Computed values

AlLiO6Te2 in P3m1, no. 156 by HSE06 → theoretical band gap 5.57 eV
BiInTeSe2 in R3m by HSE06 → theoretical band gap 1.03 eV
LiN4ReSr2 in P21/m, no. 11 by HSE06 → theoretical band gap 2.86 eV
ordered Cs0.5Li0.5N3 in Cmcm, no. 63 by r2SCAN+rVV10 → theoretical band gap 4.20 eV
FLaTe in P63/mmc, no. 194 by HSE06 → theoretical band gap 1.62 eV
F6H3N in P1, no. 1 by r2SCAN+D3 → theoretical band gap 7.55 eV
Br6CdCs2Sr in I4/m, no. 87 by HSE06 → theoretical band gap 4.55 eV
perovskite LaN2OTa in Imma, no. 74 by HSE06 → theoretical band gap 1.36 eV; vs experiment: LaN2OTa (C2/m): band gap 1.99 eV (powder, diffuse reflectance)
Si3Th4 in I-43d, no. 220 by r2SCAN → theoretical band gap 0.00 eV
B2OS2 in Cmcm, no. 63 by HSE06 → theoretical band gap 3.83 eV
Ag2BaSe4Si in I222, no. 23 by DD-r2SCANH with spin-orbit coupling → theoretical band gap 1.59 eV; vs experiment: Ag2BaSe4Si (tetragonal, I-42m): band gap 1.83 eV
double perovskite Ba2MgMoO6 by DD-r2SCANH with spin-orbit coupling → theoretical band gap 4.22 eV; vs experiment: band gap 2.7 eV (powder, diffuse reflectance)
BrCl2InRb2 in P4/nmm, no. 129 by HSE06 → theoretical band gap 2.55 eV
Br7In3S in P3m1, no. 156 by HSE06 → theoretical band gap 3.29 eV
AgAsCl6Na2 in R3, no. 146 by r2SCAN+rVV10 → theoretical band gap 2.43 eV
Cl2Pt4SSe2 in I-4m2, no. 119 by r2SCAN → theoretical band gap 0.69 eV
Cl5Hg4Zr in Cmmm, no. 65 by r2SCAN+D4 → theoretical band gap 0.00 eV
As4GeTe7 in P-3m1, no. 164 by GW (G₀W₀@r2SCAN) → theoretical band gap 0.30 eV
Cl6Li2Te in P42/mnm, no. 136 by r2SCAN+rVV10 → theoretical band gap 2.89 eV
Cs2LiAlAs2 in Ibam by PBEsol → theoretical band gap 1.52 eV
C2IrTh2 in I4/mmm, no. 139 by vdW-DF3-opt2 → theoretical band gap 0.00 eV
Mo2NaO8Sc in P-3m1, no. 164 by DD-r2SCANH with spin-orbit coupling → theoretical band gap 6.71 eV
Rb6CdO4 in P63mc by HSE06 → theoretical band gap 2.69 eV
LaLuRu2Sc4 in Cm, no. 8 by r2SCAN → theoretical band gap 0.00 eV
AuNa5Sb2 in R-3m, no. 166 by G0W0 with spin-orbit coupling → theoretical band gap 0.88 eV
MgPtSn in F-43m, no. 216 by LDA → theoretical band gap 0.00 eV
Al2CoLiO5 in P2/m, no. 10 by r2SCAN+U → theoretical band gap 2.32 eV
LaPaN2Se in P3m1 by HSE06 → theoretical band gap 2.81 eV
perovskite BaO3Sn by r2SCAN+rVV10 → theoretical band gap 1.68 eV; vs experiment: band gap 3.1 eV (perovskite)
GaAlSb2 in P-4m2 by HSE06 → theoretical band gap 1.07 eV
Bi2HfMgO6 in P21/c, no. 14 by HSE06 → theoretical band gap 4.09 eV
Br3OW in C2/m, no. 12 by HSE06 → theoretical band gap 1.34 eV